{"compound": "Rb2SiSb2", "space_group": "#72", "method": "HSE06", "computed smallest direct gap [eV]": 1.433}
{"compound": "AgCN", "space_group": "R3m", "system": "+1% biaxial strain in the (11-20) plane, other dimensions held", "method": "HSE06+D3", "computed band gap [eV]": 4.79}
{"compound": "C16H4F10N4", "space_group": "#2", "system": "P = 4 GPa", "method": "rev-vdW-DF2", "mean electron effective mass [m_e]": 2.22}
{"compound": "VNi", "space_group": "#141", "method": "PBEsol+SOC", "remark": "doubtful: it includes the strain energy of another functional's geometry", "energy relative to the CsCl type structure [meV/atom]": -101.0}
{"compound": "ScGaInBN4", "space_group": "Pm", "method": "AK13", "mean electron effective mass [m_e]": 0.27}
{"compound": "CuAgC4N6", "space_group": "Amm2", "method": "PBEsol", "volume [Å³/atom]": 14.1}
{"compound": "SrAuO2", "space_group": "#65", "method": "vdW-DF-cx", "density of states within about 0.2 eV of the Fermi level [states/eV per atom]": 0.102}
{"compound": "NbMoTe4", "system": "nanosheet", "method": "r²SCAN", "density of states within about 0.2 eV of the Fermi level [states/eV per atom]": 0.379}
{"compound": "MoFeIr2", "space_group": "#47", "system": "at the lattice parameters of CrFeIr2", "method": "SevenNet-0 (machine-learned potential)", "shear modulus (Hill average) [GPa]": 93.45, "Young's modulus (Hill average) [GPa]": 257.5, "Poisson's ratio (Hill average)": 0.378, "longitudinal speed of sound in a polycrystal [km/s]": 5.309, "transverse speed of sound in a polycrystal [km/s]": 2.351, "elastic Debye temperature [K]": 334.6}
{"compound": "Nb6ZnBi2", "space_group": "#189", "system": "at the lattice parameters of Zr6ZnBi2", "method": "PBEsol", "density of states within about 0.2 eV of the Fermi level [states/eV per atom]": 0.813}
{"compound": "NbMo3Se7Te", "space_group": "#156", "system": "+1% (0001) biaxial strain", "method": "r2SCAN+D3(BJ)", "lattice constant a [Å]": 3.404, "lattice constant c [Å]": 25.95, "density [g/cm³]": 6.766, "mean distance to the nearest neighbour [Å]": 2.568, "shortest distance from Te to its first shell of neighbours [Å]": 2.709, "longest distance from Te to its first shell of neighbours [Å]": 2.709}
{"compound": "Mg3Zn3S4Se2", "space_group": "P3m1", "method": "HSE06", "computed smallest direct gap [eV]": 3.077, "hole mass (harmonic mean over directions) [m_e]": 0.484}
{"compound": "Nb2Rh2AlSb", "space_group": "I-42d", "method": "TPSSh", "computed smallest direct gap [eV]": 0.705}
{"compound": "ScF3", "space_group": "#194", "method": "SCAN", "computed smallest direct gap [eV]": 5.775}
{"compound": "Li2O", "space_group": "#62", "system": "ε_[001] = -1.5%, uniaxial", "measured": "unstrained Li2O (Fm-3m): optical gap = 6.6 eV (optical absorption)", "method": "r2SCAN0", "computed band gap [eV]": 9.08}
{"compound": "RuCuC5N6O", "space_group": "#107", "method": "PBEsol+DMFT", "largest lasting moment of a d shell in the paramagnet [μB]": 0.740, "largest instantaneous moment of a d shell [μB]": 1.474}
{"compound": "CrO", "space_group": "P42/mmc", "method": "LDA", "largest spin moment on one atom [μB]": 2.537}
{"compound": "zinc-blende BP", "space_group": "#216", "measured": "electron mass = 0.67 m_e (zincblende, 300 K)", "method": "r²SCAN", "mean electron effective mass [m_e]": 0.30}
{"compound": "TaZnAl2", "space_group": "#139", "method": "WC", "bulk modulus [GPa]": 138}
{"compound": "HfNb2Si3Ge3", "space_group": "#5", "method": "HSE06", "formation energy [eV/atom]": -0.49}
{"compound": "AuPd4", "space_group": "I4/mmm", "method": "r²SCAN", "volume [Å³/atom]": 15.4}
{"compound": "Zn2InPN4", "space_group": "I-4", "method": "optB88-vdW", "remark": "doubtful", "hole mass (harmonic mean over directions) [m_e]": 0.984}
{"compound": "Ba2PdS", "space_group": "R-3m", "method": "RPA@r2SCAN", "formation energy [eV/atom]": -1.46}
{"compound": "LuScSi", "space_group": "#139", "system": "-1% (001) biaxial strain", "method": "r²SCAN", "density of states within about 0.2 eV of the Fermi level [states/eV per atom]": 1.009, "energy relative to the unstrained cell [meV/atom]": 2.891, "mean in-plane stress, positive in tension [GPa]": -1.753}